Mg4ZnSe5 (space group I4/m)
functional: WC
Voigt–Reuss–Hill shear modulus: 44.29 GPa
Hill Young's modulus E_H: 108.9 GPa
single-crystal elastic constant C11: 128.4 GPa
single-crystal elastic constant C12: 37.53 GPa
single-crystal elastic constant C13: 34.00 GPa

ordered Sc0.5Ga0.5N (space group P4/nmm)
functional: M06-SX
calculated band gap: 1.75 eV

SnGe5 (space group P3m1), under an applied pressure of 4.5 GPa
functional: MS-B86bl
V/N: 23.5 A^3/atom

Cd2HgO3 (space group R-3m)
functional: DFT-PBEsol
formation energy: -0.84 eV/atom

L10 MnPd, +0.5% (001) biaxial strain
functional: DFT-r2SCAN
unit-cell edge length a: 2.906 Å
c-axis length: 3.534 Å
crystal density: 8.977 g/cm3
mean distance to the closest neighbouring atom: 2.710 Å
shortest Pd nearest-neighbour distance: 2.710 Å
d_max from Pd to its first coordination shell: 2.906 Å
measured: unstrained MnPd (P4/mmm): a = 2.877, c = 3.585 Å (diffraction)

Sc2SiGeO7 (space group Cm), -2.25% biaxial strain in the (001) plane
functional: DFT-PBEsol
remark: without LO-TO splitting
highest phonon wavenumber at q = 0 (without LO–TO splitting): 1080 cm⁻¹

ZnSiO3 (space group R-3c)
functional: HSE06@PBE
calculated band gap: 4.58 eV

rock-salt CdS, +0.5% (110) biaxial strain
functional: rVV10
remark: doubtful: the gap is so narrow that the bands may be crossed or inverted
calculated E_g (direct): 1.316 eV
measured: unstrained CdS (P63mc): band gap = 2.53 eV (298 K)

ordered MgPbS0.5Se1.5 (space group P3m1), lattice parameters set to Mg2Hg2SSe3 values
functional: DFT-HSE06
calculated E_g (direct): 1.680 eV

SrAl2Si2O8 (space group P-3)
functional: PET-OMAD-S (machine-learned potential)
V/N: 13.7 A^3/atom

CsGeSbI6 (space group P312), at 3 GPa
functional: PBE0
remark: without LO-TO splitting
highest phonon wavenumber at q = 0 (without LO–TO splitting): 176 cm⁻¹

NaSbSe2 (space group R-3m)
functional: WC
calculated band gap: 0.58 eV
measured: NaSbSe2 (Fm-3m): band gap = 1.3 eV (298 K, approximate)

LaRuIrP2 (space group I-4m2)
functional: PET-OMAD-S (machine-learned potential)
Voigt–Reuss–Hill shear modulus: 45.75 GPa
Hill Young's modulus E_H: 119.1 GPa
single-crystal elastic constant C11: 286.0 GPa
single-crystal elastic constant C12: 118.2 GPa
single-crystal elastic constant C13: 64.59 GPa
single-crystal elastic constant C33: 74.55 GPa

SrPdSb (space group P-6m2), +2% uniaxial strain along [1-100]
functional: DFT-r2SCAN
V/N: 27.3 A^3/atom

ordered Ga0.2Al0.8P (space group I-4)
functional: DFT-PBEsol
V/N: 20.4 A^3/atom

SnC (space group Cm)
functional: PET-OMat-S (machine-learned potential)
highest Γ-point phonon frequency of the simulation cell: 1089 cm⁻¹